RPBE predicts that CsPbBr3 (I4/mcm) has a calculated band-gap energy of 1.79 eV.
rev-vdW-DF2 predicts that ZrBr4 (P2/c) ((001) biaxial strain, ε = -3%) has a strain energy Es of 5.077 meV per atom and an average in-plane stress (σxx + σyy)/2 (tensile > 0) of -0.760 GPa.
PBE gives FeB-type TiSi (under uniaxial strain of +1% in the [001] direction) a mean atomic volume of 15.0 A^3/atom.
PBE+rVV10L predicts that MoSSe (P-6m2) ([11-20]–[1-100] shear strain: +6.75%) (remark: doubtful) has a harmonic average of the effective mass of holes over crystal directions of 0.897 m_e.
PBE predicts that ordered Cd0.2Zn0.8O (R3m) has a mean atomic volume of 13.2 A^3/atom.
PET-MAD-S 1.6 (machine-learned potential) predicts that TaGe (I41md) has an elastic modulus C44 of 132.8 GPa and a Poisson's ratio (Voigt–Reuss–Hill average) of 0.227.
PBEsol predicts that AlScBN3 (P3m1) (remark: doubtful) has an effective mass of electrons of 2.36 m_e.
PBEsol predicts that Co2PdNi2 (R-3m) (+2% biaxial strain in the (0001) plane) has a net spin moment of 1.02 μB/atom.
Tersoff (force field) predicts that GeSi5 (C2/m) ((100) biaxial strain, ε = +2.4%) has a strain energy Es of 12.55 meV per atom and an average in-plane stress (σxx + σyy)/2 (tensile > 0) of 3.980 GPa.
PBE gives B13Si2 (R-3m) (remark: without LO-TO splitting) a highest-frequency Γ mode without LO–TO splitting of 999 cm^-1.
PBE+U gives Mo2NiAgO8 (C2/c) a heat of formation of -1.62 eV atom⁻¹.
HSE06 predicts that ordered Mg2Hf0.5Ti0.5O4 (P2221) ((001)-plane biaxial strain: +2.4%, cell clamped out of plane) has a calculated minimum direct band gap of 5.301 eV.
PBEsol gives HfZr2N3 (Cm) a heat of formation of -1.88 eV atom⁻¹.
PBE predicts that Bi2Pt (P31m) has a mean atomic volume of 27.2 A^3/atom. Experiment gives Bi2Pt (Pa-3) a volume of 25.08 Å³/atom (diffraction).
PET-OMAD-S (machine-learned potential) gives AuPt (P4/mmm) ((110) biaxial strain, ε = +1%) (remark: without LO-TO splitting) a highest-frequency Γ mode without LO–TO splitting of 173 cm^-1.
SevenNet-l3i5 (machine-learned potential) gives PdBeF6 (R-3) ((0001)-plane biaxial strain: -3.6%, cell clamped out of plane) a strain energy Es of 9.687 meV per atom and an average in-plane stress (σxx + σyy)/2 (tensile > 0) of -4.498 GPa.